First-principles data

Compound, Space group, System, Theory, Theoretical min. direct gap [eV], lab value
C6H8I2N2Ni, P2/c, -, r2SCAN+rVV10, 1.188, -
orthorhombic barium disilicide, -, at 8 GPa, sX-LDA, 0.785, "BaSi2 (Pnma): smallest direct gap 1.39 eV (film, 500 nm, 295 K, direct absorption edge from photocurrent spectrum)"